According to AM05, defect chalcopyrite ZnGa2S4 has an effective mass of electrons of 0.23 m0.
At the MEAM (force field) level, MnCo3Ni (space group R3m) shows a shear modulus (VRH average) of 75.87 GPa, an aggregate Young's modulus Y (VRH) of 200.5 GPa, a stiffness matrix element C11 of 305.0 GPa, a stiffness matrix element C12 of 135.9 GPa, a stiffness matrix element C13 of 123.2 GPa and a stiffness matrix element C33 of 308.1 GPa.
At the GLLB-SC level, PbZnSeTe (space group R3m) shows a computed lowest direct bandgap of 2.322 eV.
At the rVV10 level, SnPtS4 (space group P-3m1) (remark: without LO-TO splitting) shows a highest-frequency Γ mode without LO–TO splitting of 331 cm-1.
At the HSE06@PBE level, Mg2CdWO6 (space group Imm2) shows a computed lowest direct bandgap of 3.444 eV.
At the PET-OMat-S (machine-learned potential) level, ZrWSe4 (space group P4/mmm) shows a formation energy of -0.4 eV/atom.
At the MACE-MPA-0 (machine-learned potential) level, Li2TiWO6 (space group P4/m) shows a mean atomic volume of 11 Å³/atom.
According to GGA-PBE, Al6N5P (space group P3m1) ((0001) in-plane biaxial strain of +1%) has an average DOS within approximately ±0.4 eV of the Fermi level of 0.059 states/eV per atom.
According to GGA-PBE, ordered Mg0.25Cd0.5Zn0.25O (space group Pm) has a mean atomic volume of 14 Å³/atom.
According to PET-OMAD-S (machine-learned potential), Ta2Si (space group I4/mcm) ((001) in-plane biaxial strain of +1%) has a total energy per atom referenced to zero strain of 2.874 meV/atom and an average in-plane normal stress (+ tensile, − compressive) of 2.900 GPa.
At the RPBE level, Ba2ZrRuO6 (space group Fm-3m) shows a formation energy of -2.4 eV/atom.
At the GGA-PBEsol level, MgCdZn4O6 (space group Cm) shows an a-axis length of 17.20 Å, a length of lattice vector b of 3.283 Å, a unit-cell edge length c of 5.283 Å, a theoretical density of 5.503 g/cm³, an average nearest-neighbor distance of 1.981 Å and a β (conventional cell) of 90.52 degrees.
According to GGA-PBE, MgSn2O3 (space group P3m1) (cell parameters taken from MgZn2O3) has an average DOS within approximately ±0.4 eV of the Fermi level of 0.270 states/eV per atom.
According to GGA-PBEsol, Hf4CN3 (space group Cmmm) (uniaxially strained by -3% along [100]) has an a-axis length of 6.201 Å, a length of lattice vector b of 9.060 Å, a unit-cell edge length c of 3.237 Å, a theoretical density of 14.02 g/cm³, an average nearest-neighbor distance of 2.240 Å and a minimum distance from Hf to its nearest neighbors of 2.235 Å.
According to DFT-LDA, SnReS4 (space group P-6m2) has an average DOS within approximately ±0.2 eV of the Fermi level of 0.384 states/eV per atom.
At the r²SCAN+rVV10 level, Pb4C3Ge (space group R3m) shows a theoretical density of 9.091 g/cm³, an average nearest-neighbor distance of 2.344 Å, an a-axis length of 3.868 Å, a unit-cell edge length c of 39.65 Å and a mean radius of the first coordination shell around the lead site of 2.333 Å.
At the PBE+U level, NaVSi2O6 (space group C2/c) shows a mean atomic volume of 11 Å³/atom. When NaVSi2O6 (C2/c) is measured, the volume is 10.67 Å³/atom (296 K, diffraction).
According to SCAN, SnZnO2 (space group P4mm) has an effective mass of electrons of 0.53 m0.
At the rigid-ion Morse (force field) level, Sr2ZrSnO6 (space group Fm-3m) shows a mean atomic volume of 14 Å³/atom.
At the GGA-PBEsol level, GdMnPb (space group P6_3/mmc) (remark: not the ground state) shows an average DOS within approximately ±0.2 eV of the Fermi level of 1.559 states/eV per atom, a spin polarisation in the vicinity of the Fermi level of -52.62 % and a maximum site-projected spin moment of 6.846 μB.
According to optB88-vdW, YOI (space group P4/nmm) has a mean atomic volume of 24 Å³/atom.
According to SevenNet-l3i5 (machine-learned potential), W3GeSi5 (space group Cm) has a bulk elastic modulus of 219 GPa.
According to GGA-PBE, PdS2 (space group P-3m1) (remark: doubtful: it includes the strain energy of another functional's geometry) has a structural energy difference relative to the Pbca form of 65.96 meV/atom.
According to PBE+U, Fe9Ni3O16 (space group Pmm2) has a magnetization M of 0.1 μB per atom.
At the PBE+U level, Gd5Re2B2C5 (space group Cmmm) shows a mean atomic volume of 15 Å³/atom.
According to r2SCAN meta-GGA, wurtzite GaN (space group P63mc) has a stiffness matrix element C33 of 404.1 GPa, a stiffness matrix element C44 of 97.94 GPa, a Poisson's ratio (Hill) of 0.256, an estimated Vickers hardness (empirical correlation) of 17.32 GPa, a vL (polycrystal) of 7.586 km s⁻¹ and a transverse wave speed cT in a polycrystalline solid of 4.345 km s⁻¹. Measurements on it find a C33 of 398 GPa (single crystal, 300 K), a C44 of 105 GPa (298 K), a Poisson's ratio of 0.183 (298 K), a microindentation hardness of 10.2 GPa (wurtzite), a longitudinal speed of sound of 7.799 km/s (single crystal, average of measured single-crystal elastic constants) and a transverse speed of sound of 4.44 km/s (from the single-crystal elastic constants).
According to GGA-PBE, antifluorite Na2Se (uniaxially strained by -1% along [001]) has a low-frequency dielectric constant of 7.
According to GGA-PBEsol, Ba2GeVS6 (space group P-3m1) has a formation energy of -1.2 eV/atom.
At the PBE+D3(BJ) level, MgZn2O3 (space group Cmc2_1) ((001) in-plane biaxial strain of +1.5%) shows an effective mass of electrons of 0.23 m0.
At the GGA-PBEsol level, PdNi2 (space group I4/mmm) (no spin) (remark: doubtful) shows an average DOS within approximately ±0.4 eV of the Fermi level of 2.045 states/eV per atom.
According to PW91, SrRuO3 (space group I4/mcm) has a magnetization M of 0.4 μB per atom. Experiment gives SrRuO3 (GdFeO3-type orthorhombic perovskite, Pnma) a saturation moment per atom of 0.32 μB (approximate).
At the GGA-PBE level, La4NiOS6 (space group P6_3mc) shows a mean atomic volume of 22 Å³/atom.